First-principles data

Crystal	Symmetry	Case	Functional	Remark	Result	expt.
zirconium disilicide	P6$_4$22	on the lattice of TaSi2	MS-PBEl	-	DOS within ~0.2 eV of E$_F$ 0.409 states/eV per atom	-
Cd$_2$LaZn$_3$	P6/mmm	on the lattice of Mg2LaZn3	PBEsol	-	DOS within ~0.2 eV of E$_F$ 0.415 states/eV per atom; Drude ħω_p (rms average over x, y and z) 4.012 eV; basal-plane Drude plasma energy ħω_p 3.676 eV; intraband plasma energy for polarisation parallel to the c axis 4.611 eV; direction-averaged ρλ 17.73 10⁻¹⁶ Ω m²; ρ$_{0λ}$ within the basal plane 20.92 10⁻¹⁶ Ω m²	-
C15 Co$_2$Zr	Fd$\bar{3}$m	-	MS2	-	DOS within ~0.2 eV of E$_F$ 1.244 states/eV per atom	-
Al$_3$Ni$_2$Ti	P4/mmm	-	LDA	-	DOS within ~0.2 eV of E$_F$ 0.563 states/eV per atom	-
Mn$_2$Sb$_2$Yb	P$\bar{3}$m1	-	r2SCAN	-	DOS within ~0.2 eV of E$_F$ 1.355 states/eV per atom; highest spin magnetic moment among all atomic sites 4.205 Bohr magnetons	ordered moment 3.6 μB (for Mn, give or take 0.1, by neutron diffraction)
Al$_3$Co$_2$Ru	P4/mmm	-	HSE06	-	DOS within ~0.2 eV of E$_F$ 0.191 states/eV per atom	-
AlTa$_8$	I4/mmm	+1% biaxial strain in the (001) plane	LDA	-	DOS within ~0.2 eV of E$_F$ 1.086 states/eV per atom	-
CNb$_2$Pd	R$\bar{3}$m	-	r2SCAN	-	DOS within ~0.2 eV of E$_F$ 0.657 states/eV per atom; mean carrier speed at the Fermi energy 4.262 10⁵ m/s	-
Al$_4$CoRu$_2$	R$\bar{3}$m	-1% uniaxial strain along [11-20]	r2SCAN+SOC	-	DOS within ~0.2 eV of E$_F$ 0.489 states/eV per atom	-
Cs$_3$FO$_4$	I4/mmm	on the lattice of Rb3O4F	PBEsol	-	DOS within ~0.2 eV of E$_F$ 1.057 states/eV per atom	-
AlAu$_4$Ca$_2$GaMg$_2$	C222	-4.5% biaxial strain in the (010) plane	SCAN	doubtful	DOS within ~0.2 eV of E$_F$ 0.426 states/eV per atom	-
CoFeTa$_4$	I422	+3% shear strain between [110] and [001]	r2SCAN	-	DOS within ~0.2 eV of E$_F$ 0.938 states/eV per atom; E$_{strained}$ − E$_{unstrained}$ 2.843 meV/atom; shear stress 2.002 GPa	-